DFT results

SnF2 (tin(II) fluoride) (#92) (ε_biax = +2% in the (110) plane, all other strains zero) was studied in r2SCAN meta-GGA, where its mean high-frequency relative permittivity equals 2.979 and its isotropically averaged refractive index n(λ → ∞) equals 1.726.

As measured, K2PdC2 (P-3m1) has an optical gap of 2.55 eV (at the absorption edge's inflection point, at an unstated temperature, by diffuse reflectance, on a powder). Within DFT (PBE), K2PdC2 (P-3m1) (-2.25% biaxial strain in the (10-10) plane, other dimensions held) is found to have a theoretical band gap Eg of 1.18 eV.

Within r2SCAN meta-GGA, S2Se2VZr (#156) is found to have a density of states within about 0.2 eV of the Fermi energy of 0.308 states/eV per atom, a spin polarization P close to the Fermi level of 75.04 % and a largest local magnetic moment (spin contribution) of 1.354 Bohr magnetons.

In experiments on CsPbBr3 (Pm-3m), the volume is 40.45 Å³/atom (diffraction). α-cesium lead tribromide was studied in DFT (PBE), where its volume per atom equals 43.4 Å^3/atom.

B2HfV (#31) was studied in PET-OMAD-S (machine-learned potential), where its volume per atom equals 10.8 Å^3/atom.

ordered Mg0.5Zn0.5Se (#186) (ε_biax = +3.6% in the (0001) plane, all other strains zero) was studied in PET-MAD-S 1.6 (machine-learned potential), where its strain-induced change in total energy equals 22.60 meV per atom and its mean in-plane stress (negative in compression) equals 3.804 GPa.

LaCeCu2Sn2 (P-3m1) (-1.5% biaxial strain in the (11-20) plane) was studied in DFT (PBE), where its a-axis lattice constant equals 4.545 Å, its length of lattice vector c equals 7.913 Å, its ρ_calc equals 7.456 g/cm³, its average nearest-neighbour interatomic distance equals 2.830 Å, its shortest La–neighbor distance in the first coordination shell equals 3.338 Å and its distance from La to its farthest first-shell neighbor equals 3.425 Å.

Within PET-OMat-S (machine-learned potential), PbZn3SeSTe2 (Cm) is found to have a formation energy of -0.47 eV/atom.

Within mBJ, CoF4Zn (#65) (remark: doubtful) is found to have a reciprocal of the direction-averaged inverse hole effective mass of 9.033 m₀.

Measurements on Ga2O3 (β, C2/m) find a band gap of 4.8 eV (298 K). Within PBE0@PBE, post-perovskite gallia is found to have a theoretical band gap Eg of 3.78 eV.

AlGaIn2O6 (#187) (ε_[0001] = -1.6%, uniaxial) was studied in DFT (PBE), where its electron effective mass equals 0.22 m₀.

KLiNb2O6 (#160) (-0.8% (0001) biaxial strain) was studied in HSE06@PBE, where its theoretical band gap Eg equals 3.92 eV.